DFT results

crystal; symmetry; system; theory; calculated energy gap [eV]; expt.
monoclinic Ga2Al2B2Sb3P3; C2, No. 5; -; evGW@r2SCAN; 1.1; -
tetragonal Mg2HgZn2Se5; I-4m2, No. 119; at 1 GPa; r2SCAN+D4+SOC; 1.4; -
Li2LaAgI6; P-3m1; -; DSH; 5.6; -
hexagonal SbCu; P6_3/mmc, No. 194; -; M06-SX; 0.0; -
tetragonal MgAl2Se4; I-42m, No. 121; +1.5% biaxial strain in the (001) plane; QSGW; 4.0; -
monoclinic Sc3AlN4; C2/m, No. 12; +1.5% biaxial strain in the (001) plane, other dimensions held; r2SCAN; 0.7; -
Ga6P2AsSb3; P3m1; +3.6% uniaxial strain along [0001]; HSE06; 0.0; -
cubic V3Se; Pm-3n, No. 223; on the lattice of Nb3Se; PBEsol+DMFT; 0.0; -
rhombohedral V2PtC; R3m, No. 160; -; MS2; 0.0; -
trigonal CaMn2O8; P-3m1, No. 164; -; ωB97X; 7.7; -
orthorhombic LaNi2PN; Cmcm, No. 63; -; SOGGA11; 0.0; -
ZrTiN2; C2/m; -; HISS; 0.0; -
tetragonal FeS; P4/nmm, No. 129; -; r2SCAN+D3(BJ); 0.0; FeS (P-62c): band gap 0.1 eV (p-type)
tetragonal CsAgPo; P4/nmm, No. 129; -; M06-SX; 0.9; -
ZrRuAg2; I4/mmm; -; r2SCAN; 0.0; -
cubic K3LiO2; Pn-3m, No. 224; -; evGW0@r2SCAN; 3.2; -
CaZr2Ir2; Fmmm; -; PBEsol; 0.0; -
hexagonal YAg2Al; P6_3/mmc, No. 194; -; r2SCAN; 0.0; -
tetragonal Ag2NiAl3; P4/mmm, No. 123; -; PBEsol; 0.0; -
rhombohedral MgCd3STe3; R3m, No. 160; -; HSE06; 1.4; -
tetragonal CaNiRuSi2; I-4m2, No. 119; -; rSCAN; 0.0; -
SnPb7Si4; P1; -; HSE06; 0.0; -
orthorhombic BiGaO3; Pcca, No. 54; +2.4% uniaxial strain along [001], other dimensions held; HSE06; 3.2; -
Te; P3121; +1% uniaxial strain along [0001], other dimensions held; rMGGAC; 1.1; unstrained Te (P3121): band gap 0.33 eV (298 K)
LaIr2B2N; I4/mmm; +1.6% uniaxial strain along [001]; HSE03; 0.0; -
cubic TiPdNiGa; F-43m, No. 216; -; OFR2; 0.0; -
trigonal InAl3SbAs3; P3m1, No. 156; -1.5% biaxial strain in the (10-10) plane; LDA; 0.4; -
Fe3MgSn2; P6/mmm; -; PBEsol+SOC; 0.0; -
tetragonal ScNbO4; I4_1/amd, No. 141; on the lattice of ScVO4; r2SCAN0; 6.4; unstrained ScNbO4 (monoclinic wolframite-type, P2/c): band gap 4.8 eV (powder, UV-vis diffuse reflectance)
orthorhombic Nb5Zn; Cmmm, No. 65; -; HSE03; 0.0; -
orthorhombic Ti2N2O; Cmc2_1, No. 36; -; LDA; 2.1; -
Ge4C; C2/m; -; rev-vdW-DF2; 0.0; -